[DFT (PBEsol)] HfSn7B4N4 (space group Cm): V/N = 16.2 Å³/atom
[r2SCAN+D3(BJ)-ATM] MoWS3Se (space group No. 26): V/N = 18.9 Å³/atom
[DFT (PBEsol)] RhPd4Ni4 (space group I4/mmm): V/N = 12.8 Å³/atom
[DFT (PBEsol)] Rh5Pt2 (space group I4/mmm): V/N = 13.9 Å³/atom
[MACE-MPA-0 (machine-learned potential)] AgAuHg2S2 (space group P-1): V/N = 26.3 Å³/atom
[HSE06 hybrid DFT] Ru4Co2Ge2Si (space group No. 38) (remark: doubtful: the cell isn't fully relaxed): V/N = 13.3 Å³/atom
[PET-MAD-S 1.6 (machine-learned potential)] Cd2GeSe4 (space group No. 121): V/N = 28.7 Å³/atom
[DFT (PBEsol)] MnW2Ti (space group No. 216): V/N = 14.2 Å³/atom
[SevenNet-0 (machine-learned potential)] SnRh2Sc3 (space group No. 123): V/N = 18.9 Å³/atom
[PET-OMat-S (machine-learned potential)] SnAg2Pd3 (space group No. 10): V/N = 17.0 Å³/atom
[r2SCAN+D3(BJ)+SOC] VTiAs (space group No. 129): V/N = 14.5 Å³/atom
[r2SCAN+D3(BJ)] NbSiSe (space group No. 129): V/N = 18.2 Å³/atom
[DFT (PBEsol)] CoCuLuAsP (space group No. 20): V/N = 14.5 Å³/atom
[DFT (PBEsol)] FeLa2MgS6 (space group No. 148): V/N = 19.6 Å³/atom
[EAM (force field)] D022 Ni3Mo: V/N = 11.9 Å³/atom; vs measured: Ni3Mo (Pmmn): volume 11.90 Å³/atom (diffraction)
[r2SCAN meta-GGA] Al3Ti4 (space group No. 65): V/N = 16.2 Å³/atom
[DFT-LDA] CsICl6 (space group No. 166): V/N = 28.0 Å³/atom
[r2SCAN meta-GGA] AuPdTi2Zr2 (space group No. 119): V/N = 18.6 Å³/atom
[r2SCAN meta-GGA] Pt7Cr (space group No. 2): V/N = 15.1 Å³/atom
[DFT-LDA] HgSnSe2 (space group No. 160): V/N = 28.1 Å³/atom
[PET-OMat-S (machine-learned potential)] Al4Co6Rh5Ag (space group No. 8): V/N = 13.1 Å³/atom
[DFT (PBEsol)] Ba2Ag2Cu2Se3S (space group Cm): V/N = 22.7 Å³/atom
[DFT (PBEsol)] SrBi2O6 (space group P-31m): V/N = 16.0 Å³/atom; vs measured: volume 15.77 Å³/atom (diffraction)
[PET-OMat-S (machine-learned potential)] Ni2La2Ca (space group No. 65): V/N = 26.7 Å³/atom
[DFT (PBEsol)] ZrCd2O4 (space group No. 95): V/N = 14.2 Å³/atom
[DFT (PBEsol)] AlCo4Ni3 (space group No. 123): V/N = 10.7 Å³/atom
[r2SCAN+rVV10] GaNi4Zr2Sb (space group No. 12): V/N = 15.0 Å³/atom
[DFT (PBEsol)] BeCdSn2P4 (space group I-4): V/N = 22.2 Å³/atom
[DFT (PBEsol)] Rh2Ce3 (space group No. 148): V/N = 22.4 Å³/atom
[HSE06 hybrid DFT] Ga3AlMn4Ge4 (space group No. 107) (remark: doubtful): V/N = 17.1 Å³/atom
[DFT (PBEsol)] Cu2LuO4 (space group No. 88): V/N = 10.4 Å³/atom
[r2SCAN+rVV10] SnPbSe2 (space group No. 11): V/N = 27.5 Å³/atom